Within EAM (force field), FePdNi2 (Pmm2) is found to have a volume of 12.2 Å³/atom.
Experiment gives K2AgP (Cmcm) a volume of 28.14 Å³/atom (diffraction). Within GGA-PBE, K2AgP (Cmcm) is found to have a volume of 29.0 Å³/atom.
Within GGA-PBEsol, trigonal Cr2VNbTi2N6 (P3m1) (1/1 superlattice) is found to have a volume of 9.1 Å³/atom.
rhombohedral Al2PSb (R3m) was studied in PET-OMat-S (machine-learned potential), where its volume equals 25.3 Å³/atom.
tetragonal BiMg2Li2As (P4mm) (1/1 superlattice) was studied in DFT-LDA, where its density of states within about 0.4 eV of the Fermi level equals 0.170 states/eV per atom.
Within r2SCAN+D3(BJ), monoclinic MoNbSe2S2 (Cm) (1/1 superlattice) is found to have a density of 5.796 g/cm³, a mean distance to the nearest neighbour of 2.460 Å, a lattice constant a of 12.43 Å, a lattice constant b of 3.325 Å, a lattice constant c of 5.769 Å and a β of the conventional cell of 98.92 °.
monoclinic PdNiGeSi (Pm) (2/2 superlattice) was studied in GGA-PBE, where its density equals 7.633 g/cm³, its mean distance to the nearest neighbour equals 2.391 Å, its lattice constant a equals 6.015 Å, its lattice constant b equals 3.498 Å, its lattice constant c equals 10.99 Å and its β of the conventional cell equals 90.03 °.
tetragonal LaSiGe (I-4m2) (1/1 superlattice) was studied in r²SCAN, where its energy of formation equals -0.71 eV/atom.
Within DFT-LDA, NaLaTiSnO6 (P4mm) (1 + 1 superlattice) (remark: doubtful: it includes the strain energy of another functional's geometry) is found to have an energy of formation of -2.84 eV/atom.
Within MACE-MPA-0 (machine-learned potential), tetragonal Zn2AuNi (P4/mmm) is found to have an elastic constant C44 of 65.70 GPa.
Within HSEsol, a sheet of PbSb2Te4 (two layers, parallel, Te over a deeper Te) is found to have an ionization energy of 5.08 eV.
Within GGA-PBEsol, Al2PBr (Pmn21) is found to have a hole mass (harmonic mean over directions) of 1.279 m_e.